DFT-HSE06 gives Ba5Te3SSe in Cm an average of the 6 shortest interatomic distances from the Ba site of 3.421 Å. r2SCAN+rVV10 predicts that VMoSe$_{2}$Te$_{2}$ in P$\bar{6}$m2, #187 has a mean atomic volume of 23.2 Å³/atom. DFT-r2SCAN gives InGa$_{2}$Al$_{2}$N$_{5}$ in R3m, #160 an electron band mass of 0.22 m_e. DFT-r2SCAN predicts that Ba3Sc2ZrO9 in P-3m1 (+4.5% biaxial strain in the (11-20) plane) has a mean density of states in a window of roughly ±0.4 eV centred on E$_{F}$ of 0.790 states/eV per atom, a ΔE vs. the undeformed cell of 41.11 meV per atom and an avg. in-plane stress (+ = tension) of 9.141 GPa. r2SCAN+D3(BJ) gives TiMo3S6Te2 in P3m1 a frequency of the lowest Γ-point optical mode (negative values denote imaginary frequencies) of 16.43 1/cm. DFT-HSE06 gives Sc$_{2}$GaP in Cmcm, #63 (+1% biaxial strain parallel to (001), zero out-of-plane strain) a theoretical E$_{g}$ of 0.00 eV. PBEsol+U gives NaCu$_{2}$PSeS$_{3}$ in Cm, #8 (remark: doubtful) an electron band mass of 0.24 m_e. r2SCAN+D3(BJ) gives α-PtO$_{2}$ in P6$_{3}$mc, #186 (biaxial ε$_{∥}$ = -1%, (0001) plane) a frequency of the lowest Γ-point optical mode (negative values denote imaginary frequencies) of 33.55 1/cm, an orientation-averaged phonon thermal conductivity at room temperature of 304.6 W/m·K, a κ$_{lat}$ ⊥ c at room temperature of 455.0 W/m·K and a κ$_{l}$,avg (300 K, no isotope scattering) of 328.0 W/m·K. DFT-HSE06 predicts that NaNiO$_{2}$ in P2$_{1}$/c, #14 ([100], [010] shear strain component = +4.5%) has a largest on-site spin moment of 0.894 μ_B, a ΔE vs. the undeformed cell of 3.823 meV per atom and a shearing stress of 2.799 GPa. As measured, unstrained NaNiO2 (monoclinic Jahn-Teller distorted layered structure, C2/m) has an ordered moment of 1 μB (powder, for Ni, neutron diffraction). r2SCAN+D4 gives ZnAlInO4 in Imma a mean atomic volume of 11.0 Å³/atom. DFT-PBEsol gives BAlPSb in R3m, #160 a bulk modulus B of 90 GPa. DFT (LDA) gives KHfF$_{5}$ in Immm, #71 a mean atomic volume of 18.4 Å³/atom. OFR2 predicts that bcc Li (-1.2% uniaxial strain parallel to [001]) has a mean density of states in a window of roughly ±0.2 eV centred on E$_{F}$ of 0.470 states/eV per atom, a mean Fermi velocity ⟨v$_{F}$⟩ of 8.500 10⁵ m/s, a direction-averaged ω$_{p}$ of 6.835 eV, an ω$_{p}$ (basal plane) of 6.834 eV, a Drude plasma frequency for light polarized along c of 6.837 eV and a mean ρ$_{0}$ × λ over crystal directions of 9.229 10⁻¹⁶ Ω m². When unstrained Li (Im-3m) is measured, the plasma energy is 6.4 eV (by fitting optical data) and the plasma energy is 6.4 eV (Drude fit to optical data). DFT-PBEsol gives rutile-type ZrO$_{2}$ (+3% biaxial strain parallel to (001), zero out-of-plane strain) a ΔE vs. the undeformed cell of 27.57 meV per atom and an avg. in-plane stress (+ = tension) of 11.13 GPa. DFT (LDA) predicts that MgZnCuInS$_{4}$ in I$\bar{4}$, #82 has a theoretical lowest direct bandgap of 0.881 eV. HSEsol predicts that NaH2N in Pmmn has a theoretical E$_{g}$ of 3.35 eV.